Compound & Symmetry & Case & Method & Remark & Result & measured \\
\hline
tetragonal BaO2 & I4/mmm & - & r2SCAN+rVV10 & - & V/N 16.3 Å3/atom & volume = 16.52 Å³/atom (diffraction) \\
cubic SnCsCl$_3$ & - & on the r2SCAN+rVV10 structure & evGW0 & - & computed minimum direct band gap 1.99 eV & band gap = 2.83 eV (cubic perovskite, powder, 300 K, UV-visible diffuse reflectance) \\
PdSe & P4$_2$/mbc, No. 135 & - & rev-vdW-DF2 & - & formation energy from the elements -0.30 eV per atom & - \\
Ni3Ti-type Pd$_3$Zr & - & - & rev-vdW-DF2 & - & formation energy from the elements -0.86 eV per atom & formation enthalpy = -337.6 kJ/mol (powder, direct synthesis calorimetry) \\
MoBr$_3$ & Pmmn, No. 59 & - & PBE & - & V/N 37.5 Å3/atom & volume = 28.70 Å³/atom (298 K, diffraction) \\
CaFe2O4-type In$_2$SrO$_4$ & - & - & r2SCAN & - & formation energy from the elements -2.24 eV per atom & - \\
perovskite NiKF$_3$ & - & - & revPBE & - & bulk modulus B$_0$ 64 GPa & bulk modulus = 85 GPa (from the measured elastic constants of Rousseau et al. 1974) \\
Mn$_2$BaP$_2$ & I4/mmm, No. 139 & - & vdW-DF2 & - & V/N 21.9 Å3/atom & volume = 21.29 Å³/atom (diffraction) \\
ilmenite TiCoO$_3$ & - & on the r2SCAN+U structure & r2SCAN+U with independent particles and HSE06's gap & - & high-frequency relative permittivity 5.18 & electronic permittivity = 4.08 (ilmenite, single crystal, along c, 300 K, far-infrared reflectivity fit) \\
rutile ZnF2 & P42/mnm & - & r2SCANh & of the electrons alone, at long wavelengths & refractive index n 1.53; optical birefringence 0.0311 & refractive index = 1.497 (rutile, single crystal) \\
Tm2ZnS4 & Pnma & - & HSE06 & 4f levels left out & computed VBM–CBM gap 3.38 eV & band gap = 3.6 eV (olivine type) \\
β-RuP4 & P-1 & - & PBE+D3 & - & computed minimum direct band gap 1.28 eV & band gap = 0.64 eV (h, triclinic, powder, 400 to 550 K, thermal gap, twice the resistivity activation energy, resistivity vs temperature) \\